Computed values

Compound; Symmetry; System; Functional; Remark; Calculated bandgap energy [eV]; experimental value
Pb2HfTiO6; R3m; -; SCAN; -; 3.00; -
2H-CuAlO2; P63/mmc; -4.5% uniaxial strain along [0001], other dimensions held; HSE06; -; 3.75; -
trigonal PbCdSSe; P3m1; -; PBE; -; 0.93; -
rhombohedral HfZn₂GeO₆; R3; on the lattice of Zn2HfSnO6; revPBE; -; 2.78; -
trigonal Al₃CuIr; P3m1; -3.6% biaxial strain in the (10-10) plane; LDA (VWN); -; 0.00; -
rhombohedral Sn₂ZnSrO₆; R3; -; HSE06; -; 3.38; -
rhombohedral MgAlInO₄; R3m; -; HSE06+D4; -; 4.06; -
quartz-type beryllium fluoride; P3₁21; +2.25% shear strain between [11-20] and [0001]; r²SCAN; -; 9.52; -
GeSi9; Cm; -; PBE; -; 0.60; -
dolomite-type MgCdC2O6; R-3; +1.8% shear strain between [1-100] and [0001]; HSE06@PBE; -; 5.34; -
orthorhombic Al₂SiO₅; Cmcm; -; PBE0@PBE; -; 8.40; Al2SiO5 (Pnma): band gap 9.1 eV (single crystal, XPS valence edge plus core-level electron energy loss onset)
trigonal Al₄Se₃S; P3m1; +1% uniaxial strain along [11-20], other dimensions held; HSE06; -; 1.72; -
high quartz (silica); -; -1.5% biaxial strain in the (11-20) plane; PBEsol; -; 5.58; unstrained SiO2 (quartz, P3121): band gap 9.0 eV (approximate)
orthorhombic Ta₂LiNaS₆; Cmmm; -; LAK; -; 0.00; -
rhombohedral indium monotelluride; R3m; on the lattice of InSe; optB88-vdW; doubtful: the gap is so narrow that the bands may be crossed or inverted; 0.14; unstrained InTe (tetragonal TlSe-type, I4/mcm): band gap 0.4 eV (77 K, scanning tunnelling spectroscopy)
SnGeHf2O8; Cmm2; at 8 GPa; PBE0; -; 5.09; -
GeSi3O8; R3m; -; HSE06@PBE; -; 6.66; -
cubic ZnMg₃O₄; Pm3̄m; +0.8% biaxial strain in the (001) plane; SCAN; -; 2.90; -
rhombohedral CoIr₂Ru₂; R3m; +1.5% uniaxial strain along [0001]; BLYP; -; 0.00; -
monoclinic Ga₂InN₃; Cm; -2% biaxial strain in the (100) plane; PBE; -; 0.68; -
Cs2PbSnCl6; P4/m; -3% uniaxial strain along [110]; AM05; -; 1.34; -
rhombohedral Sb₂Se₂Te; R3m; on the lattice of Ga2Se2Te; r2SCAN+rVV10; -; 0.00; -
tetragonal AlInLi₂S₄; I4̄; on the lattice of Li2InAlSe4; PBEsol; -; 2.53; -
cubic ZrSr₂GeO₆; Fm3̄m; -; PBE; -; 4.36; -